Computed values

| Compound | Symmetry | Method | Remark | Result | experiment |
|---|---|---|---|---|---|
| BaAl2TeO6 | No. 15 | DFT (r2SCAN) | - | phonon cutoff frequency 880 1/cm; ω_LO,max at Γ 877 1/cm; average phonon frequency ⟨ω⟩ 385 1/cm; Debye temp. (from avg. phonon frequency) 739 K; largest frequency gap in the phonon band structure 125 1/cm; vibrational zero-point energy 71.7 meV atom⁻¹ | - |
| MgCdS2 | I-42d | DFT (r2SCAN) | - | phonon cutoff frequency 395 1/cm; ω_LO,max at Γ 395 1/cm; average phonon frequency ⟨ω⟩ 211 1/cm; Debye temp. (from avg. phonon frequency) 406 K; largest frequency gap in the phonon band structure 27 1/cm; vibrational zero-point energy 39.3 meV atom⁻¹ | - |
| NaBiF6 | No. 148 | DFT (r2SCAN) | - | phonon cutoff frequency 598 1/cm; ω_LO,max at Γ 598 1/cm; average phonon frequency ⟨ω⟩ 253 1/cm; Debye temp. (from avg. phonon frequency) 485 K; largest frequency gap in the phonon band structure 239 1/cm; vibrational zero-point energy 47.0 meV atom⁻¹ | - |
| Cu2MnSnTe4 | I-42m | r2SCAN+rVV10 | may be too low, without LO-TO splitting | phonon cutoff frequency 211 1/cm | - |
| Laves phase RbBi2 | - | r2SCAN+rVV10 | - | phonon cutoff frequency 88 1/cm; average phonon frequency ⟨ω⟩ 61 1/cm; Debye temp. (from avg. phonon frequency) 117 K; largest frequency gap in the phonon band structure 0 1/cm; vibrational zero-point energy 11.3 meV atom⁻¹; constant-volume specific heat (Cv, 298 K) 0.147 kJ/(kg K) | Debye temperature = 127 K (single crystal, calorimetric, low-temperature specific heat) |
| MgNiPt2O6 | Cmmm | r2SCAN+U | - | phonon cutoff frequency 759 1/cm; ω_LO,max at Γ 757 1/cm; average phonon frequency ⟨ω⟩ 417 1/cm; Debye temp. (from avg. phonon frequency) 800 K; largest frequency gap in the phonon band structure 0 1/cm; vibrational zero-point energy 77.6 meV atom⁻¹ | - |
| AgZn2MnSe4 | I-42m | DFT (r2SCAN) | - | phonon cutoff frequency 257 1/cm; average phonon frequency ⟨ω⟩ 139 1/cm; Debye temp. (from avg. phonon frequency) 267 K; largest frequency gap in the phonon band structure 17 1/cm; vibrational zero-point energy 25.9 meV atom⁻¹; constant-volume specific heat (Cv, 298 K) 0.313 kJ/(kg K) | - |
| Ca2PtGaO6 | P21/c | DFT (r2SCAN) | may be too low, without LO-TO splitting | phonon cutoff frequency 716 1/cm | - |